Calculated properties

formula  symmetry  system  functional  result  measured
gamma′-GaNi$_3$  -  -  DFT (r2SCAN)  near-Fermi-level density of states (DOS, window half-width ≈ 0.2 eV) 0.595 states/eV per atom; average Fermi velocity 3.083 10⁵ m/s; degree of spin polarisation around E$_F$ -61.53 %; max. atomic spin moment m$_s$ 0.352 μ_B  -
Ni3Pt  Fm-3m  -  DFT (r2SCAN)  near-Fermi-level density of states (DOS, window half-width ≈ 0.2 eV) 1.098 states/eV per atom; average Fermi velocity 3.260 10⁵ m/s; degree of spin polarisation around E$_F$ -71.80 %; max. atomic spin moment m$_s$ 0.771 μ_B  -
Co  Fm-3m, cubic  +0.5% biaxial strain in the (110) plane  DFT-PBEsol  near-Fermi-level density of states (DOS, window half-width ≈ 0.2 eV) 1.174 states/eV per atom; average Fermi velocity 3.746 10⁵ m/s; degree of spin polarisation around E$_F$ -73.45 %; max. atomic spin moment m$_s$ 1.742 μ_B  Co (cubic close-packed (fcc), nanocrystalline, Fm-3m): ordered moment 1.8 μB (film, 21.6 nm, for Co, 300 K, SQUID magnetometry)
ordered Mg$_{0.5}$Zn$_{0.5}$Cu$_3$  P4/mmm, tetragonal  -0.8% biaxial strain in the (110) plane  PBEsol+D3  near-Fermi-level density of states (DOS, window half-width ≈ 0.2 eV) 0.293 states/eV per atom  -
PtAgCuIn  Pmmm, orthorhombic  -  DFT-PBEsol  near-Fermi-level density of states (DOS, window half-width ≈ 0.2 eV) 0.384 states/eV per atom; average Fermi velocity 7.536 10⁵ m/s  -
Cu$_2$AuAl  F-43m, cubic  -  SCAN  near-Fermi-level density of states (DOS, window half-width ≈ 0.2 eV) 0.249 states/eV per atom; average Fermi velocity 12.71 10⁵ m/s  -
PbWS$_3$Se  P3m1, trigonal  on the lattice of SnWS3Se  DFT (LDA)  near-Fermi-level density of states (DOS, window half-width ≈ 0.2 eV) 0.344 states/eV per atom  -
ordered PdSe$_{0.5}$Te$_{0.5}$  -  2D form, on the lattice of Ni2SeTe  DFT-PBEsol  near-Fermi-level density of states (DOS, window half-width ≈ 0.2 eV) 0.646 states/eV per atom  -
WMoN2  Pmc21  -  DFT-PBEsol  near-Fermi-level density of states (DOS, window half-width ≈ 0.2 eV) 0.412 states/eV per atom  -
In$_2$S$_2$Se  P-3m1, trigonal  -  DFT (LDA)  near-Fermi-level density of states (DOS, window half-width ≈ 0.2 eV) 0.397 states/eV per atom  -
ordered ZrS$_{1.5}$Te$_{0.5}$  P3m1, trigonal  +1.5% biaxial strain in the (0001) plane  PBE+rVV10L  near-Fermi-level density of states (DOS, window half-width ≈ 0.2 eV) 0.486 states/eV per atom  -
La$_2$RhCuSb$_4$  P-4m2, tetragonal  -  SCAN  near-Fermi-level density of states (DOS, window half-width ≈ 0.2 eV) 0.556 states/eV per atom  -